Calculated properties

Within PET-OMat-S (machine-learned potential), orthorhombic CaGa2 (Imma) is found to have a volume of 22 Å³ per atom. Within PBE, trigonal BiCdGeN (P3m1) (at 2 GPa) is found to have a volume of 23 Å³ per atom. tetragonal CaFe2O6Pb (P4/mmm) was studied in PET-OMat-S (machine-learned potential), where its volume equals 12 Å³ per atom. orthorhombic MoN2W (Pmma) (+2% uniaxial strain along [010]) was studied in PBE, where its volume equals 10 Å³ per atom. Within SevenNet-0+D3(BJ) (machine-learned potential), monoclinic Bi2CsF8Rb (P2/m) is found to have a volume of 19 Å³ per atom. monoclinic F3La4N3 (P2/m) (-4.5% biaxial strain in the (001) plane) was studied in PBE, where its volume equals 18 Å³ per atom. Within SevenNet-l3i5 (machine-learned potential), SrRuSe3 (Pm-3m) is found to have a volume of 26 Å³ per atom. Within LDA, InGaSSe (P3m1) (+3.6% biaxial strain in the (0001) plane) is found to have a volume of 25 Å³ per atom. thortveitite-type indium digermanate (C2/m) (-1.2% uniaxial strain along [001]) was studied in MACE-MPA-0+D3(BJ) (machine-learned potential), where its volume equals 13 Å³ per atom. When unstrained In2Ge2O7 (C2/m) is measured, the volume is 12.54 Å³/atom (diffraction). trigonal In3NP2 (P3m1) was studied in MACE-MPA-0 (machine-learned potential), where its volume equals 23 Å³ per atom. Within PBEsol, Li4SrSe2I2 (P4/mmm) (+2% uniaxial strain along [110]) is found to have a volume of 28 Å³ per atom. Within LAK, cubic perovskite AgF3Mg is found to have a volume of 12 Å³ per atom. Within PBE+D3(BJ), In2GaAs3 (Imm2) is found to have a volume of 27 Å³ per atom. Within PBEsol, monoclinic As3Ga3InP (Pm) is found to have a volume of 23 Å³ per atom. Within PBEsol, triclinic As2Ga2InP4Sb3 (P1) is found to have a volume of 24 Å³ per atom. Within PBEsol, SiGe (P3m1) is found to have a volume of 21 Å³ per atom. Within PBE, monoclinic C4Ta3W (C2/m) (-3% biaxial strain in the (001) plane) is found to have a volume of 11 Å³ per atom. Within r²SCAN, B1 lanthanum monoantimonide (at 0.5 GPa) is found to have a volume of 35 Å³ per atom. In experiments on LaSb (Fm-3m) at ambient pressure, the volume is 34.17 Å³/atom (diffraction). ferrite (elemental iron) was studied in r²SCAN, where its volume equals 12 Å³ per atom. As measured, it has a volume of 11.77 Å³/atom (300 K, diffraction). Within PBE, monoclinic Ge3Ni4Si (Pm) is found to have a volume of 13 Å³ per atom. Within PBE, orthorhombic CsF2IPb (Pmmm) is found to have a volume of 32 Å³ per atom. SrTaP2Cl (Ima2) was studied in PBEsol, where its volume equals 23 Å³ per atom. Within PBEsol, tetragonal Ge2Se3Sn2Te (P4/mmm) is found to have a volume of 25 Å³ per atom. Within r²SCAN, trigonal C3HfMoTa (P-3m1) (-1.5% uniaxial strain along [11-20]) is found to have a volume of 11 Å³ per atom. Within PBE+U, orthorhombic Mn3O8Ti2 (Cmce) is found to have a volume of 12 Å³ per atom. Within MACE-MPA-0 (machine-learned potential), NaCl-type lithium bromide is found to have a volume of 21 Å³ per atom. Measurements on it find a volume of 20.81 Å³/atom (diffraction). Within PET-OMat-S (machine-learned potential), rhombohedral In2STe (R-3m) (at 1.5 GPa) is found to have a volume of 26 Å³ per atom. monoclinic S8Sn2TiZr (C2/m) was studied in PET-OMAD-S (machine-learned potential), where its volume equals 22 Å³ per atom. Within PBE, tetragonal calcium diiodide (P4_2/mnm) is found to have a volume of 44 Å³ per atom. Within MACE-MPA-0 (machine-learned potential), orthorhombic Al2CoNi2Ti (Amm2) (+1.6% uniaxial strain along [010]) is found to have a volume of 13 Å³ per atom. Within PET-OMat-S+D3(BJ) (machine-learned potential), tetragonal Al6GaP7 (I-4m2) is found to have a volume of 20 Å³ per atom. Within MACE-MPA-0 (machine-learned potential), rhombohedral AgBrPSc (R3m) is found to have a volume of 25 Å³ per atom.